Zn2Si [Fm-3m, cubic] | vdW-DF3-opt1 | C44: 27.36 GPa | Voigt-Reuss-Hill Poisson ratio ν_VRH: 0.377 | polycrystalline longitudinal sound velocity: 4.524 km/s | transverse acoustic velocity v_T in polycrystalline form: 2.012 km/s | Debye temperature (elastic): 265.5 K
Ga2AlPAs2 [I-4m2, tetragonal], at p = 2 GPa | DFT-PBEsol | volume: 21 Å³/atom
NaLiAg2HfS4 [P-42m, tetragonal], +2% (001) biaxial strain | PET-OMat-S (machine-learned potential) | volume: 26 Å³/atom
RhAlI6 [C2, monoclinic] | vdW-DF3-opt2 (remark: doubtful: it includes the strain energy of another functional's geometry) | ΔH_f: -0.8 eV atom⁻¹
In2Sc3P4N [Cm] | PET-OMAD-S (machine-learned potential) (remark: doubtful: the cell and its end members may not have kept one structure) | energy relative to the composition-weighted average of In2Sc3N5 and In2Sc3P5 in their C2/m forms: 74.94 meV atom⁻¹
zircon-type ScVO4 [I4_1/amd, tetragonal], at p = 8 GPa | HISS | computed bandgap energy: 5.1 eV; vs measured: ScVO4 (I41/amd) at ambient pressure: optical gap = 3.49 eV (77 K, lowest band of the luminescence excitation spectrum)
Bi2Sb2SSeTe4 [Cm], -1% uniaxial strain along [001] | rVV10 (remark: without LO-TO splitting) | maximum zone-center phonon frequency (no LO-TO splitting): 197 cm^-1
LiPd2Sn [Fm-3m, cubic] | hybrid DFT (HSE06) | density of states N(E) averaged over approximately E_F ± 0.2 eV: 0.318 states/eV per atom | average v_F: 10.83 10⁵ m/s
AlZr [P-3m1, trigonal] | DFT-PBEsol | density of states N(E) averaged over approximately E_F ± 0.2 eV: 0.763 states/eV per atom | average v_F: 4.060 10⁵ m/s | polarization-averaged intraband plasma energy: 4.549 eV | basal-plane Drude plasma energy ħω_p: 5.212 eV | Drude plasma energy ħω_p along the c axis: 2.784 eV | direction-averaged resistivity scaling figure of merit (ρ_0λ): 12.24 10⁻¹⁶ Ω m²
Be4CdS5 [I-4m2] | DFT-PBEsol | incompressibility: 88 GPa
stannite-type Cu2HgSiTe4 | r2SCAN+D4 | ΔH_f: -0.1 eV atom⁻¹
NaAuF4 [I4/mcm, tetragonal] | SevenNet-l3i5 (machine-learned potential) | volume: 15 Å³/atom; vs measured: volume = 13.90 Å³/atom (diffraction)
MgTi2C [R-3m, rhombohedral] | DFT (r2SCAN) | ΔH_f: -0.6 eV atom⁻¹
Ga9NAs8 [P31m], +2.4% biaxial strain in the (10-10) plane, other dimensions held | PET-MAD-S 1.6+D3(BJ) (machine-learned potential) (remark: without LO-TO splitting) | maximum zone-center phonon frequency (no LO-TO splitting): 441 cm^-1
MgTlAlSeTe3 [P1, triclinic] | DFT-PBEsol | hole effective mass m_h* harmonically averaged over directions: 0.241 m_e | Voigt–Reuss–Hill shear modulus: 14.03 GPa | VRH-averaged elastic modulus E: 35.90 GPa | Voigt-Reuss-Hill Poisson ratio ν_VRH: 0.279 | polycrystalline longitudinal sound velocity: 2.912 km/s
Ti2NbSb [Ama2, orthorhombic] | DFT (r2SCAN) | density of states N(E) averaged over approximately E_F ± 0.2 eV: 1.322 states/eV per atom
Y2Se3 [C2/m, monoclinic] | DFT-PBEsol (remark: doubtful) | CBM effective mass: 0.35 m_e
MoSi2C3 [P3m1, trigonal] | DFT-PBEsol | ΔH_f: 0.1 eV atom⁻¹
SnCl4 [C2/c], at 3 GPa | rVV10 (remark: without LO-TO splitting) | maximum zone-center phonon frequency (no LO-TO splitting): 382 cm^-1
AgCuF6 [R-3, rhombohedral], +2.4% (11-20) biaxial strain, out-of-plane dimension fixed | DFT-PBEsol | magnetic moment: 0.0 μB per atom
NiB4 [R-3m, rhombohedral], +2% (0001) biaxial strain, out-of-plane dimension fixed | hybrid DFT (HSE06) (remark: without LO-TO splitting) | maximum zone-center phonon frequency (no LO-TO splitting): 959 cm^-1
Ag2HgBr2I2 [P1, triclinic] | hybrid DFT (HSE06) | ΔH_f: -0.5 eV atom⁻¹
SbTeSe [P-1] | DFT-PBEsol | volume: 29 Å³/atom
MAX-phase Hf2SnN | SevenNet-0 (machine-learned potential) | Voigt–Reuss–Hill shear modulus: 45.37 GPa | VRH-averaged elastic modulus E: 122.9 GPa | C11: 208.6 GPa | C12: 98.63 GPa | C13: 118.6 GPa | C33: 178.3 GPa